{"compound": "CdZn2O3", "space_group": "Imm2", "system": "biaxially strained by +1.5% in the (100) plane", "method": "PET-OMAD-S (machine-learned potential)", "volume [Å³ per atom]": 13.2}
{"compound": "CuPt-ordered GaAlAs2", "method": "PBE+rVV10L", "volume [Å³ per atom]": 23.4}
{"compound": "HfVN2", "space_group": "P-6m2", "method": "PET-OMAD-S (machine-learned potential)", "volume [Å³ per atom]": 9.8}
{"compound": "LaCuHf2O6", "space_group": "P4/mmm", "method": "PBE", "volume [Å³ per atom]": 13.8}
{"compound": "Co3Ni5B4", "space_group": "Amm2", "system": "under 4 GPa pressure", "method": "PBE", "volume [Å³ per atom]": 8.6}
{"compound": "TaVO5", "space_group": "P21/m", "system": "under 1.5 GPa pressure", "method": "PET-OMat-S (machine-learned potential)", "volume [Å³ per atom]": 13.2, "expt.": "TaVO5 (Pnma) at ambient pressure: volume = 16.19 Å³/atom (diffraction)"}
{"compound": "P2Se5", "space_group": "Fdd2", "method": "rev-vdW-DF2", "volume [Å³ per atom]": 28.1, "expt.": "P2Se5 (P21/c): volume = 26.97 Å³/atom (295 K, diffraction)"}
{"compound": "Y2Ga2AlN5", "space_group": "R3m", "method": "SevenNet-0 (machine-learned potential)", "volume [Å³ per atom]": 11.5}
{"compound": "BiSbTe3", "space_group": "P21/m", "method": "PBE+D3(BJ)", "volume [Å³ per atom]": 32.6}
{"compound": "Cd4ZnTe5", "space_group": "Cm", "system": "biaxially strained by -1% in the (001) plane", "method": "PBEsol", "volume [Å³ per atom]": 32.3}
{"compound": "Co3Fe", "space_group": "Pm-3m", "method": "PBEsol", "volume [Å³ per atom]": 10.6}
{"compound": "rock-salt CaTe", "space_group": "Fm-3m", "method": "PBEsol", "volume [Å³ per atom]": 31.2, "expt.": "volume = 31.93 Å³/atom (diffraction)"}
{"compound": "BaSrHf2O6", "space_group": "I-42m", "method": "SevenNet-l3i5 (machine-learned potential)", "volume [Å³ per atom]": 14.4}
{"compound": "rutile MnF2", "system": "biaxially strained by +3.6% in the (001) plane", "method": "LDA+U", "remark": "not the ground state", "volume [Å³ per atom]": 13.0, "expt.": "unstrained MnF2 (P42/mnm): volume = 13.10 Å³/atom (diffraction)"}
{"compound": "RbAuSe", "space_group": "Cmcm", "system": "biaxially strained by +0.8% in the (100) plane", "method": "PET-OMat-S (machine-learned potential)", "remark": "doubtful: it relaxed to a cell whose proportions differ from the given one's by over 8%", "volume [Å³ per atom]": 36.4, "expt.": "unstrained RbAuSe (Cmcm): volume = 31.76 Å³/atom (diffraction)"}
{"compound": "Li2ClF", "space_group": "P4/mmm", "method": "r²SCAN+rVV10", "volume [Å³ per atom]": 12.5}
{"compound": "cotunnite-type SnCl2", "space_group": "Pnma", "system": "+1.5% biaxial strain in the (100) plane", "method": "vdW-DF", "volume [Å³ per atom]": 29.6, "expt.": "unstrained SnCl2 (Pnma): volume = 26.49 Å³/atom (diffraction)"}
{"compound": "ZrSnSe4", "space_group": "C2/m", "system": "+2% [001] uniaxial strain", "method": "PBE+D3(BJ)", "volume [Å³ per atom]": 25.3}
{"compound": "Fe2Co3Pt3", "space_group": "P-4m2", "method": "EAM (force field)", "volume [Å³ per atom]": 12.4}
{"compound": "CuGaSSe", "space_group": "I212121", "method": "PW91", "volume [Å³ per atom]": 20.8}
{"compound": "Cu2V3S6Te", "space_group": "P-62m", "method": "LDA", "volume [Å³ per atom]": 15.6}
{"compound": "Co3Pb2", "space_group": "R-3m", "method": "PBEsol", "volume [Å³ per atom]": 16.1}
{"compound": "AgO2", "space_group": "Cmcm", "method": "PBE+D3(BJ)", "volume [Å³ per atom]": 12.0}
{"compound": "WMoS2Se2", "space_group": "P3m1", "system": "biaxially strained by -2.4% in the (0001) plane", "method": "GFN1-xTB (tight binding)", "volume [Å³ per atom]": 17.6}